According to r2SCAN meta-GGA, Mg6N3I2Br [P-3m1] has a density of 4.30 g/cm³, an energy above competing phases of 213 meV/atom and a cohesive energy of 3.26 eV/atom.
At the r2SCAN+rVV10 level, Ga$_{4}$GeS$_{4}$ [Pa-3, no. 205] shows a lattice thermal conductivity in its best direction at 300 K by the Boltzmann equation in r2SCAN of 8.79 W/(m K).
According to r2SCAN meta-GGA, a (013) slab of CoMo$_{2}$B$_{2}$ [Immm, no. 71] (no spin) has a work function of 4.7 eV.
According to r2SCAN meta-GGA, NaCl-type ZrAs has a formation energy of -1.3 eV per atom.
According to r2SCAN meta-GGA, 211 MAX phase AlV$_{2}$C has a London penetration depth without defects of 56 nm, a coherence length without defects in r2SCAN, with any correction for spin-orbit coupling of 1680 nm, a product of λ and the phonons' mean square energy in r2SCAN, with any correction for spin-orbit coupling of 643 meV² and a logarithmic mean energy of the phonons that couple in r2SCAN, with any correction for spin-orbit coupling of 33.2 meV.
At the HSE06 hybrid DFT level, Ho2O2S [P-3m1] (remark: 4f levels left out) shows a computed band gap of 4.1 eV.
According to r2SCAN meta-GGA, a (11-23) slab of RuMo$_{4}$ [R-3m, no. 166] has a surface energy of 3.0 J/m².
At the r2SCAN+U level, Al$_{2}$ZnO$_{4}$ spinel [Fd-3m, no. 227] shows a shear modulus of 110 GPa and a Young's modulus of 282 GPa. Experiment gives it a shear modulus of 95.1 GPa (gahnite, Voigt-Reuss-Hill average, Brillouin scattering) and a Young's modulus of 242 GPa (spinel, ceramic, fully dense).
At the DFT-LDA level, IrNiSi [Pnma, no. 62] shows a net magnetic moment of 0.0 μB per atom.
At the r2SCAN+rVV10 level, SnAg$_{2}$Te$_{2}$Se [Cmc2$_{1}$, no. 36] shows a greatest mass of either carrier in any direction of 1.72 mₑ.
At the r2SCAN meta-GGA level, PaBa$_{2}$O$_{4}$ [Pbam, no. 55] shows a bulk modulus of 88 GPa.
According to r2SCAN with the coupling to phonons, Ta$_{4}$C$_{3}$ [R3m, no. 160] has a Sommerfeld coefficient γ in r2SCAN of 3.79 mJ/(mol K²).
According to r2SCAN+rVV10, Bi$_{3}$Sb$_{2}$Te$_{2}$ [C2/m, no. 12] has a density of 7.68 g/cm³, an energy above competing phases of 100 meV/atom, a cohesive energy of 2.64 eV/atom and a states at Fermi level of 0.25 per eV per atom.
At the r2SCAN meta-GGA level, Ti$_{2}$LuNaO$_{6}$ [Pmn2$_{1}$, no. 31] shows a density of 6.01 g/cm³, an energy above competing phases of 1 meV/atom and a cohesive energy of 6.48 eV/atom.
At the HSE06 hybrid DFT level, Y2BeO4 [Pnma] shows a lattice thermal conductivity in HSE06 at 300 K in the best direction of 5.24 W/(m K).
According to r2SCAN+U, WFe$_{2}$O$_{6}$ [P4$_{2}$/mnm, no. 136] (temperature: 300) (remark: without scattering by spins) has a lattice thermal conductivity in its best direction at 300 K by the Boltzmann equation in r2SCAN+U of 7.65 W/(m K), a mean lattice thermal conductivity with one isotope of each element at 300 K by the Boltzmann equation in r2SCAN+U of 7.42 W/(m K), a lattice thermal conductivity along a at 300 K by the Boltzmann equation in r2SCAN+U of 7.65 W/(m K), a lattice thermal conductivity along b at 300 K by the Boltzmann equation in r2SCAN+U of 7.65 W/(m K) and a lattice thermal conductivity along c at 300 K by the Boltzmann equation in r2SCAN+U of 6.82 W/(m K).
According to r2SCAN meta-GGA, a (12-1) slab of Al$_{2}$Zn$_{3}$Ag$_{4}$ [P-1, no. 2] has a surface energy of 1.0 J/m².
At the G0W0 with the Wannier-Mott model (from r2SCAN) level, Al$_{4}$CdSb$_{4}$S [R3m, no. 160] (remark: with the binding by the Wannier-Mott model) shows a computed optical gap by G0W0 and the Bethe-Salpeter equation of 1.54 eV and an energy of the lowest direct exciton by G0W0 and the Bethe-Salpeter equation of 1.54 eV.
According to r2SCAN meta-GGA, PdMnO$_{4}$ [P2$_{1}$/c, no. 14] (remark: without scattering by spins) has a lattice thermal conductivity along a at 300 K by the Boltzmann equation in r2SCAN of 33.67 W/(m K), a lattice thermal conductivity along b at 300 K by the Boltzmann equation in r2SCAN of 25.32 W/(m K), a lattice thermal conductivity along c at 300 K by the Boltzmann equation in r2SCAN of 33.77 W/(m K), a mean lattice thermal conductivity with one isotope of each element at 300 K by the Boltzmann equation in r2SCAN of 33.06 W/(m K) and a lattice thermal conductivity in its best direction at 300 K by the Boltzmann equation in r2SCAN of 40.53 W/(m K).
At the HSE06 with spin-orbit coupling where it matters, at 300 K level, hexagonal WSi2 [P6222] shows a density-of-states mass of the electrons in HSE06 of 0.84 mₑ.
At the derived from Berry phases for the Born charges (r2SCAN+U) level, VY$_{2}$O$_{5}$ [C2/c, no. 15] shows a largest principal Born charge of V of 4.90 e.
According to r2SCAN+rVV10, BaTeS$_{3}$ [Pnma, no. 62] has a density of 4.25 g/cm³, an energy above competing phases of -32 meV/atom and a cohesive energy of 3.86 eV/atom.
At the G0W0@r2SCAN (with r2SCAN's spin-orbit coupling added) level, Al$_{3}$GaAs$_{4}$ [P-43m, no. 215] shows a computed least direct gap by G0W0 with spin-orbit coupling of 2.26 eV and a computed excess of the least direct gap over the band gap by G0W0 with spin-orbit coupling of 0.19 eV.
At the the bands' velocities (r2SCAN, with PBEsol's spin-orbit correction) level, GaAu [Pnma, no. 62] shows a plasma energy in r2SCAN of 6.11 eV.
At the r2SCAN meta-GGA level, ScLaTeO$_{6}$ [P-31c, no. 163] shows a lattice thermal conductivity along a at 300 K by the Boltzmann equation in r2SCAN of 6.16 W/(m K), a lattice thermal conductivity along b at 300 K by the Boltzmann equation in r2SCAN of 6.16 W/(m K), a lattice thermal conductivity along c at 300 K by the Boltzmann equation in r2SCAN of 5.15 W/(m K), a free path beyond which half of the heat is carried at 300 K by the Boltzmann equation in r2SCAN of 20.5 nm, a mean lattice thermal conductivity with one isotope of each element at 300 K by the Boltzmann equation in r2SCAN of 5.84 W/(m K) and a share of the heat-carrying phonons' scattering that is by four-phonon collisions at 300 K by the Boltzmann equation in r2SCAN of 4.2 %.
According to r2SCAN+rVV10, wurtz-stannite CdCu$_{2}$SiSe$_{4}$ has a volume of 22 Å³ per atom.
According to r2SCAN meta-GGA, the (105) surface of YHf2N2 [Immm] has a surface energy of 1.6 J/m².
According to r2SCAN meta-GGA, RuNiBa$_{2}$O$_{6}$ [P-3m1, no. 164] has a formation energy of -2.0 eV per atom.
According to r2SCAN+rVV10, SnZnNi [F-43m, no. 216] has a volume of 17 Å³ per atom.
At the HSE06 hybrid DFT level, LiKTe [P4/nmm, no. 129] shows a computed least direct gap of 3.28 eV and a computed band gap with spin-orbit coupling of 3.01 eV.
According to r2SCANh, Y$_{2}$O$_{4}$ [P-3m1, no. 164] (remark: without LO-TO splitting) has a highest zone-center phonon frequency of 955 cm⁻¹.
According to HSE06 hybrid DFT, orthorhombic SnMgN$_{2}$ has a computed least direct gap of 2.32 eV, a density of 5.13 g/cm³ and an energy above competing phases of -35 meV/atom. When SnMgN2 (alloy, Fm-3m) is measured, the band gap is 2.3 eV.